Sr₂ZnO₂Cl₂ (I4/mmm) by DFT-HSE06 → volume 18.2 Å³/atom
Pb3CdS2Se2 (R-3m) by DFT-HSE06 → volume 26.2 Å³/atom
Pt (I4/mmm) by SCAN → volume 14.9 Å³/atom; vs lab value: Pt (Fm-3m): volume = 15.09 Å³/atom (diffraction)
CaCu2SiSe2Te2 (C2) by DFT-HSE06 → volume 26.1 Å³/atom
BiAgSeS (P3m1) by DFT-PBEsol → volume 25.2 Å³/atom
Ni₂GaAl (Fm-3m) by DFT-r2SCAN → volume 11.8 Å³/atom
L12 Cu₃Al by MS2 → volume 12.0 Å³/atom
β-divanadium pentoxide, under uniaxial strain of +2.4% in the [100] direction by PET-MAD-S 1.6+D3(BJ) (machine-learned potential) → volume 11.4 Å³/atom; vs lab value: unstrained V2O5 (Pmmn): volume = 12.80 Å³/atom (292 K, diffraction)
FePd₂Cu (P4/mmm), under uniaxial strain of -1.5% in the [001] direction by rev-vdW-DF2 → volume 13.5 Å³/atom
ZrTeS4 (C2/m) by rVV10 → volume 24.2 Å³/atom
CsRb₃C₄N₄ (Fmm2) by DFT-PBEsol → volume 26.8 Å³/atom
Ti4Ru3Cu (Pmmm) by PET-OMat-S (machine-learned potential) → volume 14.6 Å³/atom
SrHg2Al2 (Fmmm) by AM05 → volume 23.0 Å³/atom
Be2HgZnTe4 (P3m1) by PET-OMat-S+D3(BJ) (machine-learned potential) → volume 26.4 Å³/atom
GeCSi₆ (Pm) by PET-OMat-S (machine-learned potential) → volume 17.9 Å³/atom
Zn₄SSeTe₂ (I-42m) by PBEsol+D3(BJ)+U → volume 23.0 Å³/atom
ZrCo3Al2 (P4/mmm) by PET-OMat-S (machine-learned potential) → volume 13.1 Å³/atom
Al₆PAs₂Sb₃ (P3m1), biaxially strained by -0.75% in the (0001) plane by DFT-r2SCAN → volume 25.4 Å³/atom
Rb₅AgSOTe (P4mm) by SevenNet-l3i5 (machine-learned potential) → volume 41.8 Å³/atom
CaCo₂Si₂ (I4/mmm), biaxially strained by +2.4% in the (001) plane by DFT-PBEsol → volume 14.9 Å³/atom
MoRh (P2₁/m) by DFT-PBEsol (remark: doubtful: it relaxed to a cell whose proportions differ from the given one's by over 8%) → volume 14.2 Å³/atom
Ga₂Al₃Sb₅ (R3m) by DFT-PBEsol → volume 28.9 Å³/atom
CaZn₂SnSi (I-4m2) by DFT (LDA) → volume 19.7 Å³/atom
Ba₂ZnIn (P4/mmm) by DFT-HSE06 → volume 37.5 Å³/atom